DFT results

Th2N2Se (space group I4/mmm, No. 139), on the lattice of Th2N2Te / LDA / computed E_gap: 1.7 eV
Ga2AlP2As (space group P3m1), +2% uniaxial strain along [1-100], other dimensions held / r²SCAN+D3(BJ) / computed E_gap: 1.7 eV
ThZr2O6 (space group C2/m, No. 12), on the lattice of ThTi2O6 / PBEsol / computed E_gap: 4.1 eV
W4S3Se5 (space group P3m1), -2% biaxial strain in the (0001) plane / LDA / computed E_gap: 0.8 eV
MgTiO3 (space group R-3), on the lattice of MgSnO3 / revPBE / computed E_gap: 3.3 eV [experimental value: unstrained MgTiO3 (geikielite, R-3): band gap 3.7 eV]
NbMoPt6 (space group P-6m2), +2% uniaxial strain along [0001], other dimensions held / PBEsol / computed E_gap: 0.0 eV
ZrTi3N4 (space group R-3m, No. 166), +1.6% biaxial strain in the (0001) plane, other dimensions held / PBE / computed E_gap: 0.0 eV
Pb2HfTiO6 (space group I4/m), -2.25% biaxial strain in the (001) plane, other dimensions held / PBEsol / computed E_gap: 2.1 eV
BiScSe2Te (space group R3m) / LDA / computed E_gap: 1.1 eV
HfSnS4 (space group P-3m1, No. 164) / HSE06@PBE / computed E_gap: 1.8 eV
Ta2AlGe (space group Immm, No. 71) / r2SCAN / computed E_gap: 0.0 eV
sodium tetrachlorobismuthate, 2D sheet, +4% biaxial strain in its plane / LDA (VWN) / computed E_gap: 2.5 eV
NbTa (space group Cmmm, No. 65) / PBEsol / computed E_gap: 0.0 eV
yttrium oxide (space group P6/mmm, No. 191) / HSE06 / computed E_gap: 3.3 eV [experimental value: Y2O3 (cubic, Ia-3): band gap 5.6 eV]
Mg4S3Te (space group P3m1, No. 156) / r2SCAN / computed E_gap: 1.9 eV
Al2TaNbO8 (space group Cm, No. 8), +3% uniaxial strain along [100], other dimensions held / PBE / computed E_gap: 3.0 eV
lanthanum niobate (space group P-4m2, No. 115) / HSEsol / computed E_gap: 2.7 eV [experimental value: LaNbO4 (monoclinic fergusonite, C2/c): band gap 4.35 eV (powder, UV-vis diffuse reflectance)]
tantalum pentoxide (space group Pbam, No. 55), -1.2% biaxial strain in the (010) plane / HSE06@PBE / computed E_gap: 4.9 eV [experimental value: unstrained Ta2O5 (phase not stated): band gap 3.9 eV]
Mg2CrB6 (space group P6/mmm, No. 191) / WC / computed E_gap: 0.0 eV
SnSi5C4Ge2 (space group P3m1, No. 156), +1% biaxial strain in the (10-10) plane / LDA / computed E_gap: 0.0 eV
MgZnAl4O8 (space group Cm) / PBE+D3 / computed E_gap: 3.4 eV
AlW6 (space group Fmmm) / PBE / computed E_gap: 0.0 eV
Pt2Se3S, 2D sheet / HSE06@PBE / computed E_gap: 2.0 eV
Pd2BiSn (space group P-6m2, No. 187) / vdW-DF-cx / computed E_gap: 0.0 eV
Zn2Ga2S5 (space group P-3m1, No. 164) / LDA / computed E_gap: 0.0 eV
kesterite-type CZTSe, +0.75% biaxial strain in the (001) plane / PBEsol / computed E_gap: 0.0 eV [experimental value: unstrained Cu2ZnSnSe4 (I-4): band gap 1.0 eV]
YPb2TaO6 (space group Amm2, No. 38), +1.5% uniaxial strain along [010] / PBE0 / computed E_gap: 4.6 eV
pyrochlore indium germanate, at 6 GPa / HSE06@PBE / computed E_gap: 3.3 eV [experimental value: In2Ge2O7 (C2/m) at ambient pressure: band gap 4.43 eV]
CsCl-type cesium hydride (space group Pm-3m, No. 221) / GW (G0W0 from LDA) / computed E_gap: 4.3 eV [experimental value: CsH (Fm-3m): band gap 4.4 eV (at zero pressure)]
LaCo2As2 (space group I4/mmm), on the lattice of LaPd2As2 / PBE / computed E_gap: 0.0 eV
ilmenite-type ZnSnO3 (space group R-3) / PBE / computed E_gap: 1.0 eV [experimental value: band gap 3.7 eV (powder, optical absorption)]
BaSrZr2O6 (space group Fm-3m) / LDA / computed E_gap: 3.0 eV